Simulation summary

DFT (PBE) run on monoclinic Lu4Fe3B6 in C2/m finished: net spin moment = 0.00 μB/atom
DFT (PBEsol) run on Mn2FeTe3 in R32, -1.5% biaxial strain in the (0001) plane finished: net spin moment = 1.61 μB/atom
DFT (LDA) run on CoAl in R-3m finished: net spin moment = 0.00 μB/atom
PBE+U run on Na3LiFeO3 in Cc finished: net spin moment = 0.00 μB/atom
optB86b-vdW run on tetragonal MnFeAl2 in P4/mmm, -0.5% uniaxial strain parallel to [100] finished: net spin moment = 0.61 μB/atom; vs measured: unstrained MnFeAl2 (alloy, Pm-3m): saturation moment per atom 0.4725 μB (5 K, vibrating sample magnetometry)
PBE+rVV10L run on CuV2O6 in P-1 finished: net spin moment = 0.11 μB/atom
vdW-DF2 run on tetragonal Ba2RuNbO6 in P4/mmm, +3% (110) biaxial strain, out-of-plane dimension fixed finished: net spin moment = 0.13 μB/atom
DFT (PBE) run on tetragonal Mn2CdZnO4 in P4/mmm, in the Mg2CdZnO4 lattice finished: net spin moment = 1.23 μB/atom
DFT (r2SCAN) run on Ti4V2Ag3O13 in C2/m finished: net spin moment = 0.14 μB/atom
rev-vdW-DF2 run on orthorhombic vanadium(III) oxide chloride in Pmmn, (001)-plane biaxial strain: -2.4% finished: net spin moment = 0.67 μB/atom
WC run on monoclinic Mn2SeTe in P2/m finished: net spin moment = 0.00 μB/atom
DFT (LDA) run on orthorhombic WCrO4 in Immm, +4.5% shear deformation between [001] and [010] finished: net spin moment = 0.00 μB/atom
DFT (LDA) run on tetragonal Co4AgCu3 in I4/mmm, +0.8% uniaxial strain parallel to [001] finished: net spin moment = 0.89 μB/atom
RPBE run on L10 PdFe finished: net spin moment = 1.70 μB/atom; vs measured: PdFe (disordered fcc, Fm-3m): saturation moment per atom 1.5 μB (298 K, atomically disordered)
DFT (LDA) run on L10 NiFe in P4/mmm finished: net spin moment = 1.59 μB/atom; vs measured: Fe0.5Ni0.5 (alloy, Fm-3m): saturation moment per atom 1.65 μB (magnetisation)
DFT (PBEsol) run on magnesiochromite (magnesium chromite) (remark: not the ground state) finished: net spin moment = 0.86 μB/atom
DFT (r2SCAN) run on hexagonal NiHI in P63/mmc, in the VHI lattice finished: net spin moment = 0.33 μB/atom
LDA (VWN) run on tetragonal Mn2Ni3Au3 in P-4m2 finished: net spin moment = 1.14 μB/atom
DFT (PBEsol) run on Mn2HgGe in Pmmm finished: net spin moment = 1.50 μB/atom
DFT (LDA) run on hexagonal FeSbSe4 in P-6m2 finished: net spin moment = 0.31 μB/atom
DFT (PBE) run on tetragonal FeCo3PtNi3 in P4mm, +1% uniaxial strain parallel to [001] finished: net spin moment = 1.27 μB/atom
DFT (PBEsol) run on Y6CoBr10 in P-1, -1% uniaxial strain along [100] (remark: doubtful: the cells may differ in a second way, such as a distortion that only some of them made, so their differences needn't come from the stated change) finished: net spin moment = 0.03 μB/atom
AM05 run on rhombohedral Cr2CN in R-3m, (11-20)-layered antiferromagnetic order finished: net spin moment = 0.01 μB/atom
DFT (PBEsol) run on hexagonal YCo5 in P6/mmm finished: net spin moment = 1.14 μB/atom; vs measured: saturation moment per atom 1.383 μB (low-temperature magnetization)
DFT (PBEsol) run on MnAl2Te4 in Fmm2, -2.4% biaxial strain in the (001) plane finished: net spin moment = 0.00 μB/atom
DFT (PBE) run on tetragonal MnFe4 in I4/mmm, (001)-plane biaxial strain: +2% (remark: doubtful) finished: net spin moment = 1.37 μB/atom
DFT (PBE) run on hexagonal VPt3BSi3 in P63/m finished: net spin moment = 0.18 μB/atom
DFT (LDA) run on tetragonal CaTi2Sn2 in P4/nmm (remark: doubtful) finished: net spin moment = 0.10 μB/atom
DFT (r2SCAN) run on Mg2Cr3FeO8 in C2/m finished: net spin moment = 0.14 μB/atom
DFT (PBE) run on tetragonal VFeNiSi in I-4m2, at a pressure of 12 GPa finished: net spin moment = 0.00 μB/atom
DFT (r2SCAN) run on monoclinic Ba2RuSnO6 in C2/m, in the Sr2RuSnO6 lattice finished: net spin moment = 0.20 μB/atom
DFT (r2SCAN) run on Ni2Sn3O8 in C2 finished: net spin moment = 0.00 μB/atom